At the PBEsol level, germanium(IV) oxide [#61] (keeping the TiO₂ lattice) shows a calculated band gap of 1.01 eV. In experiments on unstrained GeO2 (rutile, P42/mnm), the band gap is 4.68 eV. According to HSE06+D3(BJ), Hf₃ZrSe₃Te₅ [#156] (at p = 3 GPa) has a calculated band gap of 0.00 eV. According to TM, Y₅Ti₃N₈ (yttrium titanium nitride) [#166] (ordered C2/m structure with 50% unlike-atom pairs) has a calculated band gap of 0.00 eV. At the HSE06 level, Cs₂ScAlF₄Cl₄ [#139] shows a calculated band gap of 6.07 eV. At the PBEsol level, Li3NiH6 [C2/m] (on the lattice of Li3RhH6) shows a calculated band gap of 0.00 eV. According to HSE06, HfO2 [Pmn21] (+2.25% shear strain between [100] and [010]) has a calculated band gap of 5.48 eV. When unstrained HfO2 (P21/c) is measured, the band gap is 5.9 eV. According to PBE0, CdMgSeTe [#160] has a calculated band gap of 2.46 eV. According to HSE06, HfZr₂Pt₄As₄ (hafnium zirconium platinum arsenide) [#121] has a calculated band gap of 0.92 eV. According to HSEsol, CrNi3S4 [P-43m] has a calculated band gap of 0.00 eV. According to HSE12s, V2RuIrRh8 [C2/m] (+2.4% shear strain between [100] and [010]) has a calculated band gap of 0.00 eV. At the GW (G0W0 from r2SCAN) level, C₂H₁₀N₂OTe₃W [#14] shows a calculated band gap of 2.68 eV. According to HSEsol, NaCaIrH6 [P4/nmm] has a calculated band gap of 4.63 eV. At the PBEsol level, Mo₃MnIn₂C₂ (molybdenum manganese indium carbide) [#156] shows a calculated band gap of 0.00 eV. According to B1WC, BaBiCuS₃ (barium bismuth copper sulfide) [#63] has a calculated band gap of 2.40 eV. At the rSCAN level, ZrTi₂GeO₈ [#8] shows a calculated band gap of 2.90 eV. According to revPBE0, TlPS₃ [#71] has a calculated band gap of 3.60 eV.